triclinic HfTiZr$_2$O$_2$ (P1, #1), pressure: 4.5 GPa by GGA-PBEsol => atomic volume 14.3 Å³ per atom
trigonal In$_2$Al$_7$ (P$\bar{3}$1m, #162) by SevenNet-0 (machine-learned potential) => bulk modulus B$_0$ 53 GPa
NbW3Se7Te (P3m1), +3% uniaxial strain along [1-100] by HSE06+D3(BJ) => calculated energy gap 0.00 eV
tetragonal Mn$_3$Fe$_7$Pt$_2$Pd$_2$ (P4mm, #99) by SevenNet-l3i5 (machine-learned potential) (remark: not the ground state) => formation energy per atom -0.16 eV per atom
tetragonal AgCu$_2$AsSe$_4$ (I$\bar{4}$2m, #121) by SevenNet-l3i5 (machine-learned potential) (remark: without LO-TO splitting) => highest phonon wavenumber at q = 0 (without LO–TO splitting) 203 cm-1
monoclinic HfZrS$_6$ (Pm, #6) by LDA => calculated energy gap 0.91 eV
trigonal Fr$_3$HCl$_2$ (P$\bar{3}$m1, #164) by HSE => calculated energy gap 3.58 eV
monoclinic C$_5$H$_{13}$Cl$_3$N$_2$Zn (P2$_1$, #4) by SevenNet-0+D3(BJ) (machine-learned potential) => atomic volume 10.4 Å³ per atom; vs measured: volume 11.21 Å³/atom (293 K, diffraction)
rhombohedral CoAgCu$_5$ (R3m, #160) by r²SCAN => magnetic moment per atom 0.27 Bohr magnetons per atom
monoclinic SiGe$_7$ (Cm, #8) by GGA-PBEsol => density of states N(E) averaged over approximately E$_F$ ± 0.2 eV 0.029 states/eV per atom
InGaMgSe4 (R3m) by PBEsol+D3 => G$_H$ 10.61 GPa, polycrystalline Young's modulus (Hill) 29.75 GPa, single-crystal elastic constant C11 77.49 GPa, single-crystal elastic constant C12 40.56 GPa, single-crystal elastic constant C13 35.65 GPa
SrCaMg4Cu4 (P-1) by HSE12s => density of states N(E) averaged over approximately E$_F$ ± 0.2 eV 0.427 states/eV per atom
TiFeNiZn (F-43m) by r²SCAN => density of states N(E) averaged over approximately E$_F$ ± 0.2 eV 0.259 states/eV per atom, mean Fermi velocity ⟨v$_F$⟩ 2.620 10⁵ m/s
monoclinic CuHgTlTe$_3$ (Cm, #8) by MACE-MPA-0 (machine-learned potential) => bulk modulus B$_0$ 37 GPa
tetragonal PbGeP$_2$ (I$\bar{4}$2d, #122) by WC => calculated energy gap 0.00 eV
montroydite (HgO) (Pnma, #62) by r²SCAN+rVV10 => m$_e$* 1.11 m₀